Simulation summary

Within r2SCAN+rVV10, Bi2Cu2ScO4Se2 (I4/mmm) is found to have a states at the Fermi level per eV per atom of its element (Bi 6s) of 0.024, a states at the Fermi level per eV per atom of its element (Bi 6p) of 0.021, a states at the Fermi level per eV per atom of its element (Cu 3d) of 0.35, a states at the Fermi level per eV per atom of its element (Sc 3d) of 0.008, a states at the Fermi level per eV per atom of its element (O 2p) of 0.020 and a states at the Fermi level per eV per atom of its element (Se 4p) of 0.56. TaBrCl4 (P-1) was studied in r2SCAN+rVV10, where its distance to the next valence band equals 0.00 eV. Within DFT-HSE06, double perovskite Lu2NiMnO6 is found to have a calculated least direct gap of 3.39 eV. In experiments on it, the band gap is 1.56 eV (UV-visible absorption). C18H26CuN4O8S2 (P-1) was studied in r2SCAN+rVV10, where its magnetisation equals 0.022 T. Within r2SCAN+rVV10, KHgI3·H2O (Pna21) is found to have a shear modulus of 5.4 GPa, a Young's modulus of 14.1 GPa, a Poisson ratio of 0.32, a density of 4.71 g/cm³, a hydrostatic bulk modulus of 12.9 GPa and a universal anisotropy index of 0.31. Co2Ni2Pt7 (P-1) was studied in DFT-r2SCAN, where its mean Bader charge (Co) equals 0.66 e, its mean Bader charge (Ni) equals 0.46 e and its mean Bader charge (Pt) equals -0.32 e. Within DFT-r2SCAN, olivine Er2ZnS4 is found to have an electron effective mass of 0.65 m_e. Within DFT-r2SCAN, TiNb4Tc5 (P4/mmm) is found to have a resistivity times mean free path along worst axis of 15.1 ×10⁻¹⁶ Ω m². RbPbInTe3 (Cmcm) was studied in r2SCAN+rVV10, where its calculated least direct gap equals 1.20 eV and its calculated band gap with spin-orbit coupling equals 0.66 eV. Within DFT-r2SCAN, Y3Pd13B2 (P6/mmm) is found to have a unscreened plasma energy of free electrons of 3.89 eV, a least unscreened plasma energy over polarisations of 3.68 eV, a plasmonic quality −ε1/ε2 at 633 nm of 0.33, a sunlight absorbed by an opaque piece of 38 %, a daylight through a 10 nm film of 27 % and a width of hyperbolic range of 0.00 eV. Within r2SCAN+rVV10 shifted to the HSE06 gap, Cs3Sn2Br4Cl3 (Immm) is found to have a refractive index at long wavelengths of 2.14, an electronic permittivity of 4.60, a refractive index at 589 nm of 2.39, a birefringence at long wavelengths of 0.337, a birefringence at 589 nm of 0.578 and an onset of direct absorption at 1 per μm of 1.42 eV. Y2NiGe (P21/m) was studied in DFT-r2SCAN, where its electrons per atom (filled shells, Y 4d) equals 2.0, its band centre from the Fermi level (filled shells, Y 4d) equals -2.00 eV, its electrons per atom (filled shells, Ni 3d) equals 8.9, its band centre from the Fermi level (filled shells, Ni 3d) equals -1.81 eV, its electrons per atom (filled shells, Ge 4s) equals 1.4 and its band centre from the Fermi level (filled shells, Ge 4s) equals -8.69 eV.